Simulation summary

Crystal & Symmetry & System & expt. & Functional & Remark & Result \\
\hline
scheelite lutetium orthoniobate & I41/a, No. 88 & +1% biaxial (001) strain at constant perpendicular cell length & - & DFT-PBEsol & - & computed band gap Eg 3.69 eV \\
LuAlTa2O8 & Imm2, No. 44 & - & - & DFT-PBEsol & - & isotropic aggregate VS 3.384 km s⁻¹; Debye temperature from elastic constants 498.2 K \\
LaNi4Ge & Cmmm, No. 65 & - & - & DFT-HSE06 & - & density of states N(E) averaged over approximately EF ± 0.2 eV 0.459 states/eV per atom; G_Hill 49.31 GPa; Young's modulus (Voigt–Reuss–Hill average) 132.0 GPa; polycrystalline Poisson's ratio ν (Hill average) 0.339; polycrystalline P-wave velocity 4.877 km s⁻¹; isotropic aggregate VS 2.409 km s⁻¹ \\
WNi3Zn2 & P4/mmm, No. 123 & - & - & DFT-r2SCAN & - & density 11.25 g/cc; avg. NN distance rNN 2.516 Å; cell parameter a 2.664 Å; c lattice constant 10.20 Å; mean distance between the tungsten site and the 12 closest atoms 2.633 Å \\
Cs2LiAlCl6 & Fm-3m, No. 225 & under biaxial strain of +1.5% in the (111) plane & - & rSCAN & - & computed band gap Eg 4.58 eV \\
TiN & Pm-3m & - & TiN (Fm-3m): volume 9.49 Å³/atom (diffraction) & DFT-r2SCAN & - & atomic volume 11.6 Å^3/atom \\
WSSe & P-6m2, No. 187 & +3.6% shear deformation between [1-100] and [0001] & WSSe (Janus 2H-type monolayer, P3m1): highest zone-centre phonon 420 cm⁻¹ (monolayer, 298 K, Raman) & r²SCAN+D3(BJ) & without LO-TO splitting & top zone-centre optical mode 431 cm⁻¹ \\
KSnH & Ama2, No. 40 & - & - & DFT-HSE06 & - & formation energy -0.18 eV atom⁻¹ \\